## MoSSe (space group No. 164)
GFN1-xTB (tight binding) results
remark: doubtful: it relaxed to a cell whose proportions differ from the given one's by over 8%
volume: 19.1 Å³ per atom

## Al3AsSb2 (space group No. 156), -3% biaxial strain in the (10-10) plane, other dimensions held
PET-OMAD-S (machine-learned potential) results
strain energy: 21.36 meV atom⁻¹
average in-plane stress (tensile positive): -4.497 GPa

## trigonal lithium hexafluorozirconate, +0.5% biaxial strain in the (0001) plane
PBE0@PBE results
calculated minimum direct band gap: 10.42 eV

## SiGe5N8 (space group No. 6)
rev-vdW-DF2 results
calculated minimum direct band gap: 2.251 eV

## Cu3GeO4 (space group No. 8)
rVV10 results
E_f: -0.71 eV/atom

## monoclinic nickel tungstate, -0.75% uniaxial strain along [001]
PBEsol+U results
conduction-band effective mass: 1.20 m_0

## KLa2TaO6 (space group No. 99)
DFT (PBE) results
E_f: -2.97 eV/atom

## magnesium oxide (MgO)
r2SCAN meta-GGA results
compression modulus: 174 GPa
experiment: bulk modulus 160.3 GPa (ground-state structure, not zinc-blende)

## Ta2Mo2CN3 (space group No. 12)
r2SCAN meta-GGA results
DOS near EF (about ±0.2 eV): 0.207 states/eV per atom

## HfTiGe2 (space group No. 65)
DFT (PBE) results
remark: doubtful: it includes the strain energy of another functional's geometry
E_f: -0.43 eV/atom

## Ga4TeSeS2 (space group No. 156)
PBE+D3(BJ) results
volume: 24.5 Å³ per atom

## InGaO2 (space group Pna21)
rev-vdW-DF2 results
E_f: -1.48 eV/atom

## Ti2Ta3N5 (space group No. 166), at 20 GPa
DFT (PBEsol) results
DOS near EF (about ±0.2 eV): 0.415 states/eV per atom

## Ge2As2Te5 (space group No. 164), +1.5% uniaxial strain along [11-20], other dimensions held
HSE06@PBE results
remark: doubtful: the k-points may have missed a band edge, or a crossing of bands
calculated band-gap energy: 0.54 eV

## SrCaZr2O6 (space group No. 44)
DFT (PBE) results
conduction-band effective mass: 0.72 m_0

## MnGa4 (space group No. 229), +2.4% biaxial strain in the (001) plane
PET-OMat-S (machine-learned potential) results
volume: 18.2 Å³ per atom

## lithium niobite (LiNbO2) (space group No. 156)
DFT (PBE) results
volume: 10.2 Å³ per atom
experiment: LiNbO2 (P63/mmc): volume 9.66 Å³/atom (diffraction)

## MgHgZn3Se5 (space group No. 160)
DFT (PBE) results
volume: 25.6 Å³ per atom

## Sc3In2AlN6 (space group No. 156)
PET-OMAD-S (machine-learned potential) results
volume: 11.1 Å³ per atom

## Ga3AlAs3Sb (space group No. 8), +1.6% uniaxial strain along [001], other dimensions held
DFT (PBEsol) results
remark: doubtful: the gap is so narrow that the bands may be inverted
conduction-band effective mass: 0.03 m_0

## FeCoPt2 (space group Pmmm)
SevenNet-0 (machine-learned potential) results
compression modulus: 218 GPa

## GeSi2 (space group No. 12)
GW (G₀W₀@PBE) results
calculated minimum direct band gap: 0.880 eV

## titanium disulfide (TiS2) (space group No. 164), +1.5% biaxial strain in the (0001) plane
GFN1-xTB (tight binding) results
remark: doubtful: it relaxed to a cell whose proportions differ from the given one's by over 8%
volume: 17.7 Å³ per atom
experiment: unstrained TiS2 (P-3m1): volume 19.14 Å³/atom (diffraction)

## LaTeCl (space group No. 129), -3.6% uniaxial strain along [110], other dimensions held
DFT (PBEsol) results
remark: without LO-TO splitting
top zone-centre optical mode: 271 cm-1